Calculated properties

Crystal & Space group & Case & Functional & Result & measured \\
\hline
LaPt3 & Pm-3m, No. 221 & - & LDA & volume 17.8 Å³ per atom & volume = 16.91 Å³/atom (diffraction) \\
η2-AlCu & - & +2.25% biaxial strain in the (001) plane & EAM (force field) & volume 13.6 Å³ per atom & unstrained AlCu (C2/m): volume = 14.03 Å³/atom (diffraction) \\
Ni3AgSn2Sb & Cm, No. 8 & -3% biaxial strain in the (100) plane & HSE06 & calculated band gap 0.00 eV & - \\
AuCu3 & Pmm2, No. 25 & - & revTPSS & reflectance at 589 nm 68.27 %; refractive index at 589 nm 1.623; extinction coefficient at 589 nm 3.685; refractive index at 193 nm 1.222; extinction coefficient at 193 nm 1.410 & - \\